KSi3P3 in Pmn21 by r2SCAN+rVV10 -> heat of formation -0.35 eV atom⁻¹
ThCo2GeSi in #107 by r2SCAN -> atomic volume 16.1 A^3/atom
CuAl2-type Zr2Rh by PBE -> atomic volume 20.0 A^3/atom
Ti3Ge3Sb2S in Cmme by r2SCAN -> atomic volume 17.9 A^3/atom
La2NiI in P63/mmc, no spin by r2SCAN+rVV10 -> ρ_calc 6.25 g/cc, cohesive energy per atom 4.52 eV atom⁻¹, DOS at the Fermi level 0.791 per eV per atom
Sc2Hf in #63 by r2SCAN -> magnetic moment 0.20 μB per atom
MgGa in #88, (100) facet, another termination by r2SCAN -> surface energy σ 0.68 J/m2
KYS2 in #166, substitutional phosphorus impurity at the sulfur site by the study of a defect (r2SCAN+rVV10, against HSE06's band edges) -> formation energy of the defect with the Fermi level at mid-gap, under growth conditions that favour it 1.33 eV, acceptor-related emission peak energy 1.35 eV, classical capture barrier 0.76 eV
30 µm of 2H-AlN, doped to 2e15 cm⁻³ by VASP (mBJ) -> VBD 17100 V, log10 of the tunneling current density at breakdown -11.7 A/cm², field at which the electron ionization coefficient α equals 10⁴ cm⁻¹ 6.76 MV/cm
MnP-type rhodium germanide by r2SCAN -> atomic volume 15.1 A^3/atom; vs measured: volume = 15.01 Å³/atom (diffraction)
brucite Mg(OH)2 in P-3m1 by r2SCAN -> heat of formation -1.87 eV atom⁻¹; vs measured: formation enthalpy = -924.2 kJ/mol (298 K, crystalline)
La2Ni2I in #194 by r2SCAN+rVV10 -> theoretical Eg 0.00 eV